Simulation summary

HfNbGaC [P-6m2] by AM05 => cell volume per atom 14.8 Å³ per atom
tetragonal BeO [P4₂/mnm], (100) in-plane biaxial strain of +3%, no out-of-plane cell relaxation by DD-RSH-CAM => calculated VBM–CBM gap 10.76 eV [experimental value: unstrained BeO (wurtzite, P63mc): band gap = 10.6 eV]
tetragonal Zr₅Ni₂Pt [P4̄m2] by GAM => ΔEf -0.17 eV atom⁻¹
Al4Se4TeS [Pmm2], -3% biaxial strain in the (100) plane by evGW@r2SCAN => calculated VBM–CBM gap 3.83 eV
monoclinic RePtS₂Se₂ [Cm], same cell size and shape as TaPtS₂Se₂ by rev-vdW-DF2 => calculated VBM–CBM gap 0.00 eV
monoclinic FeRuIr₄ [P2/m] by DFT (LDA) => net magnetization 0.28 μB/atom
GeCu3O4 [Pc] by SevenNet-0 (machine-learned potential) => wavenumber of the lowest-lying optical phonon at the Brillouin zone centre (negative if imaginary) 39.96 cm-1
orthorhombic V₂Al₅Fe [Cmmm] by DFT-r2SCAN => electronic DOS in a window of about ±0.2 eV centered on the Fermi energy 0.284 states/eV per atom, spin polarization around the Fermi energy -78.29 %, maximum spin magnetic moment on a single atom 2.848 μ_B
MnCo2Al3 [P4/mmm] by DFT-HSE06 => calculated VBM–CBM gap 0.00 eV
monoclinic Co₂Ni₂IrAl₅ [P2/m] by DFT-r2SCAN => net magnetization 0.21 μB/atom
orthorhombic BaPdAgBiSb [Pma2], under 1.5 GPa by DFT-r2SCAN => unit-cell parameter a 6.842 angstrom, b-axis length 11.16 angstrom, length of lattice vector c 6.856 angstrom, volumetric mass density 8.659 g/cm³, ⟨dNN⟩ 2.910 angstrom, min. Pd–1NN distance 2.646 angstrom
fcc Cu, uniaxial strain ε = +1.5% along [001] by DFT-r2SCAN => electronic DOS in a window of about ±0.2 eV centered on the Fermi energy 0.284 states/eV per atom, avg. Fermi velocity vF 11.49 10⁵ m/s, ΔE vs. the undeformed cell 0.734 meV per atom, uniaxial stress σ (positive in tension) 1.441 GPa
monoclinic ordered NbAs₀.₅P₀.₅ [Cm], uniaxial strain ε = +3% along [001] by DFT-PBEsol => electronic DOS in a window of about ±0.4 eV centered on the Fermi energy 0.275 states/eV per atom, ΔE vs. the undeformed cell 9.375 meV per atom, uniaxial stress σ (positive in tension) 6.267 GPa
hexagonal CaRh₃Ge₂ [P6/mmm], uniaxial strain ε = -1% along [0001] by DFT-r2SCAN => ⟨ε⊥⟩ 0.375 %
tetragonal Co₂TaSi₂ [I4/mmm] by PBEsol+DMFT => largest long-lived d-shell local moment in the paramagnetic state 0.101 μ_B, instantaneous d-shell moment (maximum over sites) 1.335 μ_B, quasi-particle mass in units of the bare band mass 1.212
monoclinic Pb₂Ge₃O₈ [C2/m] by SevenNet-l3i5 (machine-learned potential) => cell volume per atom 14.3 Å³ per atom
Cu3IrGa8 [Pm-3m] by PET-OMat-S (machine-learned potential) => wavenumber of the lowest-lying optical phonon at the Brillouin zone centre (negative if imaginary) 70.18 cm-1
Sr3WO6 [Fm-3m], at 3 GPa by HSE03 => calculated direct band gap 4.028 eV
cubic Ba₃GeO [Pm3̄m], same cell size and shape as Ba₃SnO by DFT (LDA) => isotropic shear modulus μ (Hill approximation) 26.19 GPa, VRH-averaged elastic modulus E 64.33 GPa, elastic stiffness constant C11 79.98 GPa, elastic stiffness constant C12 19.18 GPa, elastic stiffness constant C44 23.71 GPa, Poisson's ratio νH in the Hill approximation 0.228
tetragonal ZnIn₂Se₄ [P4̄2m] by DFT-PBEsol => volumetric mass density 5.456 g/cm³, ⟨dNN⟩ 2.504 angstrom, unit-cell parameter a 5.744 angstrom, length of lattice vector c 5.635 angstrom, mean Zn-site bond distance (CN = 4) 2.465 angstrom [experimental value: ZnIn2Se4 (defect chalcopyrite, I-4): density = 5.36 g/cm³ (298 K)]
Rb2MgHgF6 [Fm-3m] by HSE12 => cell volume per atom 15.9 Å³ per atom
orthorhombic Cu₂HgTiS₂Se₂ [Fmm2] by DFT-r2SCAN => volumetric mass density 5.704 g/cm³, ⟨dNN⟩ 2.359 angstrom, unit-cell parameter a 7.946 angstrom, b-axis length 7.960 angstrom, length of lattice vector c 11.00 angstrom, mean Ti-site bond distance (CN = 4) 2.358 angstrom
trigonal Sn₃Ge₂Si₇ [P3m1], +1% biaxial strain parallel to (112̄0) by r2SCAN+SOC => calculated VBM–CBM gap 0.20 eV
monoclinic Co₃PdTe₈ [C2/m], uniaxial strain ε = +0.8% along [010] by DFT-r2SCAN => unit-cell parameter a 11.12 angstrom, b-axis length 7.744 angstrom, length of lattice vector c 8.643 angstrom, volumetric mass density 7.573 g/cm³, ⟨dNN⟩ 2.560 angstrom, min. Co–1NN distance 2.543 angstrom
hexagonal Ti₄AuAsN₂ [P6̄m2] by revTPSS => electronic DOS in a window of about ±0.2 eV centered on the Fermi energy 0.459 states/eV per atom
Zr3Fe2Rh [P4/mmm] by SevenNet-l3i5 (machine-learned potential) => elastic stiffness constant C44 0.90 GPa, Poisson's ratio νH in the Hill approximation 0.466
K2CrSiO5 [Pmmn] by PBE+U => maximum spin magnetic moment on a single atom 2.120 μ_B
orthorhombic Pd₈In₂SnPbSb₄ [Cmmm] by DFT-PBEsol => wavenumber of the lowest-lying optical phonon at the Brillouin zone centre (negative if imaginary) -107.2 cm-1
Sn2BiNbO6 [R3], +1.5% uniaxial strain along [11-20] by DFT (LDA) => harmonic average of the effective mass of holes over crystal directions 0.604 mₑ
TmZnSn [P63/mmc] by DFT-PBEsol => net magnetization 0.41 μB/atom
monoclinic La₂YIn₃S₆ [C2/m] by DFT-PBEsol => bulk elastic modulus 45 GPa
tetragonal Cu₂MoSe₄ [I4̄2m] by r2SCAN+rVV10 => cell volume per atom 23.3 Å³ per atom